{"formula": "Ba2ScSbO6", "sg": "Fm-3m", "xc": "r2SCAN meta-GGA", "low-frequency dielectric constant": 20.1, "experiment": "Ba2ScSbO6 (tetragonal): static permittivity = 24.3 (at 1 MHz)"}
{"formula": "CuPt-type In0.5Al0.5P", "case": "pressurized to 1.5 GPa", "xc": "evGW0@r²SCAN", "computed smallest valence-to-conduction band gap at the same k-point [eV]": 2.722, "experiment": "In0.5Al0.5P (alloy, F-43m): smallest direct gap = 2.61 eV (film, 6e+17 carriers per cm³, p-type cladding layer in laser structure, photoreflectance)"}
{"formula": "monoclinic Ag2ZnSnS4", "sg": "No. 7", "xc": "HISS+SOC", "computed band-gap energy [eV]": 2.43}
{"formula": "trigonal SrCa2As2", "sg": "No. 164", "case": "(0001) plane strained biaxially by -1.2%", "xc": "r2SCAN meta-GGA", "lattice strain Δd/d_0 of the (0001) planes [%]": 1.285}
{"formula": "Ti3ZnAl2", "sg": "Cmmm", "xc": "TM", "density of states within about 0.2 eV of the Fermi energy [states/eV per atom]": 0.928}
{"formula": "rhombohedral SrCdC2N4", "sg": "No. 166", "case": "m/n superlattice, m = 2, n = 2", "xc": "optB88-vdW", "remark": "doubtful: it includes the strain energy of another functional's geometry", "formation energy per atom [eV per atom]": -0.56}
{"formula": "tetragonal B2AsSb", "sg": "No. 115", "xc": "DFT (PBEsol)", "bulk modulus K [GPa]": 120}
{"formula": "monoclinic LaYTa2O8", "sg": "No. 3", "case": "(001) plane strained biaxially by +2.4%", "xc": "r2SCAN meta-GGA", "remark": "without LO-TO splitting", "maximum zone-center phonon frequency (no LO-TO splitting) [cm⁻¹]": 785}
{"formula": "trigonal AlB2N3", "sg": "No. 156", "case": "pressurized to 1.5 GPa", "xc": "r²SCAN0", "atomic volume [A^3/atom]": 7.2}
{"formula": "tetragonal ordered Sc0.2In0.8N", "sg": "No. 119", "xc": "DFT (PBEsol)", "atomic volume [A^3/atom]": 15.2}
{"formula": "Ni2SiO4 spinel", "xc": "DFT-LDA", "largest atomic spin magnetic moment [Bohr magnetons]": 1.558, "experiment": "Ni2SiO4 (Pnma): ordered moment = 2.03 μB (for Ni, 2 K, neutron powder diffraction)"}
{"formula": "cubic PdCu4Sn", "sg": "No. 216", "xc": "r2SCAN meta-GGA", "atomic volume [A^3/atom]": 13.6}
{"formula": "SnPb3STeSe2", "sg": "Pmm2", "case": "+2% uniaxial strain along [100]", "xc": "DFT (PBEsol)", "atomic volume [A^3/atom]": 28.9}
{"formula": "hexagonal NbRuSi", "sg": "No. 187", "xc": "rev-vdW-DF2", "bulk modulus K [GPa]": 226}
{"formula": "rhombohedral Ba2RhPd", "sg": "No. 160", "case": "+1.5% uniaxial strain parallel to [1-100]", "xc": "r2SCAN meta-GGA", "softest optical mode frequency at q = 0 (negative if unstable) [cm⁻¹]": 47.56}
{"formula": "orthorhombic Ba2SrMgS4", "sg": "No. 65", "xc": "evGW0@r²SCAN", "computed band-gap energy [eV]": 3.79}